crystal  symmetry  system  lab value  theory  remark  result
FeCoPI  -  sheet, +3% biaxial strain in its plane  -  r2SCAN  -  nearest-neighbor distance averaged over all atoms 2.246 Å; geometric thickness (center to center of the outermost atoms) 2.569 Å
ZrIrCuAl  P-43m  -  -  SCAN  -  reflectance (589 nm) 36.41 %; index of refraction n for 589 nm light 3.162; k (589 nm) 1.602; index of refraction n for 193 nm light 1.661; k (193 nm) 2.527
pyrite-type RuSe2  -  -  volume = 17.42 Å³/atom (diffraction)  r2SCAN+D3(BJ)  -  average volume per atom 17.5 Å³ per atom
Ga2Al3N5  Imm2  under +2.25% shear between [001] and [100]  -  r2SCAN  -  CBM effective mass 0.27 mₑ
Ti2Fe2Rh2InAl  P-4m2  -  -  AM05  doubtful: it includes the strain energy of another functional's geometry  E_form -0.59 eV per atom
Rb3NbO4  I-42m  -  -  r2SCAN  -  C13 27.96 GPa; C33 38.19 GPa; C44 9.57 GPa; Poisson's ratio (Voigt–Reuss–Hill average) 0.385; longitudinal sound speed in the polycrystalline material 3.459 km/s; polycrystalline shear wave velocity 1.494 km/s
CrNi3  Pmmm  +1% isotropic strain within the (001) plane  -  LDA  -  DOS within ~0.2 eV of EF 1.251 states/eV per atom; mean carrier speed at the Fermi energy 2.556 10⁵ m/s; highest spin moment of any atom 0.000 μ_B; strain energy 3.470 meV atom⁻¹; direction-averaged in-plane stress σip (positive for tension) 5.086 GPa
TaCo2  Fd-3m  -1.5% biaxial strain in the (001) plane  -  PBEsol  -  net magnetization 0.18 μ_B/atom
Mg4La4N4SO3  Cm  +4.5% biaxial strain in (001), no Poisson relaxation  -  r2SCAN  -  direction-averaged in-plane stress σip (positive for tension) 7.202 GPa
Sr2Pd4As3Pb  P-4m2  -1.5% biaxial strain in the (110) plane  -  r2SCAN  -  strain component in the direction normal to (110) 1.969 %
SrPdO3  P6_3/mmc  fixed SrNiO3 cell  -  HSE06  -  calculated Eg^dir 3.036 eV
Fe6GaTl  P4/mmm  +1.5% biaxial strain in (001), no Poisson relaxation  -  PBEsol  -  net magnetization 1.76 μ_B/atom
InGa3AsSb3  Amm2  -  -  r2SCAN  -  Hill shear modulus 32.81 GPa; Young's modulus (Voigt–Reuss–Hill average) 81.92 GPa; Poisson's ratio (Voigt–Reuss–Hill average) 0.248; hardness (Vickers, empirical estimate) 4.954 GPa; longitudinal sound speed in the polycrystalline material 4.216 km/s
V2RhCo  P4/mmm  fixed V2RhPt cell  -  PBEsol  -  DOS within ~0.2 eV of EF 1.290 states/eV per atom; mean carrier speed at the Fermi energy 3.130 10⁵ m/s
ScZr2NbC4  Cmmm  -  -  r2SCAN  -  average volume per atom 12.4 Å³ per atom
LaYCu2O4  P-3m1  -  -  LDA  -  average volume per atom 16.0 Å³ per atom